Computed values

Silicon replacing thallium (Si_Tl) (6-fold site) in Cl9Nb2S4Tl5 (#71) (1 in 10) was studied in r²SCAN, where its theoretical maximum gap around the Fermi energy equals 0.991 eV and its theoretical occupied-unoccupied gap equals 0.991 eV.

Within r2SCAN+D3(BJ)-ATM, ordered Rb1.5Na0.5WO4 (#164) is found to have a theoretical maximum gap around the Fermi energy of 5.579 eV and a theoretical occupied-unoccupied gap of 5.579 eV.

C6Cd2N6Ru (#162) was studied in HSE06, where its theoretical maximum gap around the Fermi energy equals 4.011 eV and its theoretical occupied-unoccupied gap equals 4.011 eV.

Within HSE06, BiCs4Rb2Sb (#187) is found to have a theoretical maximum gap around the Fermi energy of 0.461 eV and a theoretical occupied-unoccupied gap of 0.461 eV.

In3N7Sc4 (#71) was studied in PBEsol, where its theoretical maximum gap around the Fermi energy equals 1.380 eV and its theoretical occupied-unoccupied gap equals 1.380 eV.

Measurements on undoped CCuNS (P63mc) find a band gap of 3.6 eV. Tin replacing sulfur (Sn_S) in hexagonal beta-CCuNS (1 in 8) was studied in r²SCAN (remark: doubtful), where its theoretical maximum gap around the Fermi energy equals 0.847 eV.

A neutral selenium vacancy (V_Se) (site 8 of 8) in ordered In0.625Ga0.375Se (#6) (32-atom cell) was studied in LDA, where its theoretical maximum gap around the Fermi energy equals 0.335 eV and its theoretical occupied-unoccupied gap equals 0.335 eV.

A neutral tellurium vacancy (V_Te) (site 2 of 2) in Al2SrTe4 (#66) (28-atom cell) was studied in revM06, where its theoretical maximum gap around the Fermi energy equals 3.010 eV and its theoretical occupied-unoccupied gap equals 3.010 eV.

Experimentally, GeMgO3 (Pbca) has an optical gap of 5.68 eV (polycrystal, 295 K, diffuse reflectance). Within vdW-DF-cx, ilmenite-type GeMgO3 is found to have a theoretical maximum gap around the Fermi energy of 4.015 eV and a theoretical occupied-unoccupied gap of 4.015 eV.

Within HSEsol, a neutral palladium vacancy (V_Pd) in a sheet of PdPt3Se8 (48-atom cell) is found to have a theoretical maximum gap around the Fermi energy of 0.733 eV and a theoretical occupied-unoccupied gap of 0.733 eV.

Na6Np2O7N (Cmmm) (close pair) was studied in r²SCAN (remark: doubtful), where its theoretical maximum gap around the Fermi energy equals 0.452 eV.

Within r2SCAN+rVV10, a neutral gallium vacancy (V_Ga) (site 1 of 2) in AlBGa2P4 (#156) (32-atom cell) (remark: doubtful: the moment doesn't fit the electron count, so bands are partly filled on this k-mesh) is found to have a theoretical maximum gap around the Fermi energy of 0.211 eV and a theoretical occupied-unoccupied gap of 0.000 eV.

In the lab, undoped Nb2O5 (phase not stated) shows a band gap of 3.49 eV (approximate). Zinc replacing niobium (Zn_Nb) in B-Nb2O5 (#15) (1 in 8) was studied in r2SCAN-L, where its theoretical maximum gap around the Fermi energy equals 1.761 eV and its theoretical occupied-unoccupied gap equals 0.285 eV.

Within HSE06, mercury replacing indium (Hg_In) (site 1 of 4) in Al3AsIn4P6 (#160) (1 in 12) is found to have a theoretical maximum gap around the Fermi energy of 1.579 eV and a theoretical occupied-unoccupied gap of 0.000 eV.

Within HSE06, a neutral bismuth vacancy (V_Bi) in BiGa2P (#122) (32-atom cell) is found to have a theoretical maximum gap around the Fermi energy of 0.512 eV and a theoretical occupied-unoccupied gap of 0.000 eV.

Measurements on undoped Cu2SiS3 (Cc) find a band gap of 2.56 eV (powder). V substituting for Si in monoclinic Cu2SiS3 (Cc) (25% V) was studied in PBEsol (remark: doubtful), where its theoretical maximum gap around the Fermi energy equals 0.234 eV.